CuNi2O3 (space group C2/m)
functional: r2SCAN
highest magnetic moment on any atom: 1.57 μB
magnetization: 0.00 T
energy gain of the FM state over the most stable alternative spin configuration: -55 meV per magnetic atom

AgCuF6 (space group #148)
functional: PBE
highest magnetic moment on any atom: 0.67 μB
magnetization: 0.00 T
energy gain of the FM state over the most stable alternative spin configuration: -35 meV per magnetic atom

RbYMgF6 (space group F-43m)
functional: r2SCAN
mean atomic volume: 16.2 Å^3/atom

ZrOsSi (space group #62)
functional: r2SCAN
net magnetic moment μ: 0.00 Bohr magnetons per atom

LaOs2Ir4B2 (space group I4/mmm)
functional: PBE
ρ_calc: 16.08 g/cm^3
E_compound − E_competing phases: 138 meV/atom
cohesive energy (E_coh): 7.29 eV atom⁻¹
electronic DOS g(E_F): 0.43 per eV per atom

CsCoBr3 (space group #194), bands: r2scan, kelvin: 600
functional: r2SCAN+DMFT on the frontier bands at 600 K
instantaneous local magnetic moment along one axis from DMFT on the frontier bands: 2.99 μB

YAcO2Cl2 (space group Imma)
functional: r2SCAN
net magnetic moment μ: 0.00 Bohr magnetons per atom

Li2NiGeO4 (space group Pmn21)
functional: r2SCAN+U
net magnetic moment μ: 0.00 Bohr magnetons per atom

Cu2TiS2 (space group #164)
functional: r2SCAN+rVV10
ΔH_f: -0.63 eV atom⁻¹

elpasolite K2NaCrF6
functional: r2SCAN+rVV10
calculated energy band gap: 3.71 eV

Y(OH)F2·H2O (space group #62)
functional: r2SCAN+rVV10
mean atomic volume: 9.0 Å^3/atom

La4O4Se3 (space group #38)
functional: HSE06
calculated energy band gap: 2.22 eV
expt.: optical gap = 1.9 eV (roughly, at an unstated temperature, by diffuse reflectance)

Mn4TaS8 (space group #1)
functional: r2SCAN
ρ_calc: 4.22 g/cm^3
cohesive energy (E_coh): 4.38 eV atom⁻¹
electronic DOS g(E_F): 0.111 per eV per atom

triclinic TlSbS2
functional: r2SCAN
bulk modulus B: 20 GPa

ScAlSi (space group I41md)
functional: r2SCAN
net magnetic moment μ: 0.00 Bohr magnetons per atom

FeCrO2(OH)2 (space group #14)
functional: r2SCAN+rVV10
ρ_calc: 4.61 g/cm^3
E_compound − E_competing phases: 20 meV/atom
cohesive energy (E_coh): 4.81 eV atom⁻¹